Calculated properties

[DFT-PBE] Fe2PtNi in P2/m, #10, uniaxial strain ε = +1.5% along [010]: net magnetic moment μ = 1.62 Bohr magnetons per atom
[DFT (r2SCAN)] TaWO4 in P-421m, #113, +3% uniaxial deformation along [100], cell otherwise fixed: average nearest-neighbor distance ⟨d_NN⟩ = 2.023 Å, minimum first-shell coordination distance d_min of O = 1.970 Å, longest O–neighbour distance in the first coordination sphere = 2.123 Å
[SevenNet-0 (machine-learned potential)] CoAg2 in P-3m1 (remark: not the ground state): lowest zone-center optical phonon frequency (negative if imaginary) = 50.74 cm⁻¹
[DFT-PBE] Na2WO4 in Fd-3m: atomic volume = 14.1 Å³/atom [observed: volume = 13.59 Å³/atom (298 K, diffraction)]
[LDA (VWN)] TaTiSe4 in P-6m2, #187: near-Fermi-level density of states (DOS, window half-width ≈ 0.2 eV) = 0.662 states/eV per atom
[DFT-PBE] CaMgO2 in Fd-3m, #227: configurational energy (P4/mmm ordering taken as zero) = -72.64 meV atom⁻¹
[HSE06+D3(BJ)] Mg3S2Se in I-4m2, #119: calculated minimum direct energy gap = 4.041 eV
[DFT (r2SCAN)] Zr3SnS8, sheet: ionization energy = 6.81 eV
[PBEsol+D3(BJ)] antifluorite Rb2Se in Fm-3m, #225, +2.4% equibiaxial strain in (110), other strain components zero: average electronic part of the relative permittivity = 3.376, long-wavelength refractive index n_∞ averaged over polarisation directions = 1.837
[GW (G₀W₀@PBE)] rutile SnO2, (110) biaxial strain, ε = -1.2%: calculated band gap = 2.71 eV [observed: unstrained SnO2 (rutile, P42/mnm): band gap = 3.8 eV (powder, UV-vis-NIR diffuse reflectance)]
[DFT (LDA)] zinc-blende CdS, (001) biaxial strain, ε = -1%: elastic strain energy = 1.076 meV atom⁻¹, mean in-plane stress (negative in compression) = -0.494 GPa
[PET-MAD-S 1.6 (machine-learned potential)] TiSiC2 in P63mc, -2% biaxial strain in the (0001) plane: elastic strain energy = 10.41 meV atom⁻¹, mean in-plane stress (negative in compression) = -7.127 GPa
[SevenNet-0 (machine-learned potential)] KSbCuO3 in Imm2, #44 (remark: without LO-TO splitting): highest phonon wavenumber at q = 0 (without LO–TO splitting) = 505 cm⁻¹
[PBE+D3(BJ)] BiSeBr in Pnma, #62, uniaxial strain ε = -0.8% along [100]: longest Br–neighbour distance in the first coordination sphere = 3.076 Å
[DFT-PBE] WMo3S3Te5 in Pm (remark: doubtful): m_e* = 0.62 m0
[DFT-PBE] Os in P63/mmc, at 6 GPa: volume strain ε_V = -1.419 %
[GW (G₀W₀@PBE)] KNbO3 in Pm-3m: calculated band gap = 2.59 eV
[DFT-PBE] Ga2AlInSb4 in Pmm2, #25, uniaxial strain ε = +1.5% along [010]: atomic volume = 32.0 Å³/atom
[DFT-PBEsol] Ni6GeSi in P4/mmm, #123, +2% equibiaxial strain in (001), other strain components zero: calculated band gap = 0.00 eV
[BLYP] hcp La, (0001) biaxial strain, ε = +1.6%: near-Fermi-level density of states (DOS, window half-width ≈ 0.2 eV) = 2.189 states/eV per atom, Fermi-surface average of v_F = 3.075 10⁵ m/s, elastic strain energy = 3.031 meV atom⁻¹, mean in-plane stress (negative in compression) = 0.724 GPa
[DFT-PBE] Al5InN6 in P31m, #157, (0001) biaxial strain, ε = -1.5%: lowest zone-center optical phonon frequency (negative if imaginary) = 166.5 cm⁻¹
[DFT-PBE] Bi2InGaO6 in P-6m2, at 3 GPa: m_e* = 0.39 m0
[mBJ] Ti4Pt3NiGe4 in R3m, #160: m_h* (harmonic average over directions) = 0.815 m0
[rev-vdW-DF2] HfZr2SnSe8 in Cm, #8, with the lattice vectors of HfZr2SnS8: near-Fermi-level density of states (DOS, window half-width ≈ 0.4 eV) = 0.174 states/eV per atom